Simulation summary

[DFT-PBEsol] Pt2FeCo in Imm2, no. 44: net magnetic moment = 1.37 μB per atom
[DFT-r2SCAN] Rb5RhSeO2 in P4/mmm: mean electron effective mass = 0.78 electron masses
[DFT-HSE06] Au4Ag2Cd3 in C2/m, -2.4% biaxial strain in the (010) plane: density of states within about 0.2 eV of the Fermi level = 0.273 states/eV per atom
[MACE-MPA-0 (machine-learned potential)] Rh4CoNiAl6 in C2/m, no. 12: lowest optical phonon at the zone centre (negative if imaginary) = 127.6 cm⁻¹
[DFT-PBEsol] CrCd3Te4 in P-43m, no. 215: net magnetic moment = 0.50 μB per atom
[PET-OMat-S (machine-learned potential)] InAl5B2N8 in P3m1, no. 156: elastic constant C11 = 228.6 GPa, elastic constant C12 = 229.8 GPa, elastic constant C13 = 98.44 GPa, elastic constant C33 = 459.9 GPa, elastic constant C44 = 86.02 GPa
[DFT-HSE06] Pb5HgS6 in C2/m, no. 12, -1.6% biaxial strain in the (001) plane (remark: doubtful): hole mass (harmonic mean over directions) = 0.237 m_e
[DFT-r2SCAN] chalcopyrite CdSiAs2, -2.25% biaxial strain in the (100) plane: theoretical band gap = 1.19 eV [observed: unstrained CdSiAs2 (I-42d): band gap = 1.6 eV]
[GLLB-SC] Ba2HgSe2F2 in P-4m2, no. 115: mean electron effective mass = 0.37 electron masses
[OFR2] Sc4SiSe2S in Cmmm: density of states within about 0.4 eV of the Fermi level = 0.409 states/eV per atom
[GW (G0W0@HSE06)] AuGaSnSe4 in I-4: theoretical band gap = 1.58 eV
[DFT-PBEsol] Cu2GaVS4 in I-4, no. 82: largest spin moment on one atom = 1.761 μB
[DFT-HSE06] Sc6MoO12 in R-3: volume = 11.2 Å³ per atom
[SevenNet-l3i5 (machine-learned potential)] Co5PdFe2 in R3m, no. 160: formation energy = 0.07 eV per atom
[MS-B86bl] CaMoF6 in R-3m, no. 166: net magnetic moment = 0.25 μB per atom
[r2SCAN+D3(BJ)] CdClI in P2/m, no. 10: volume = 30.5 Å³ per atom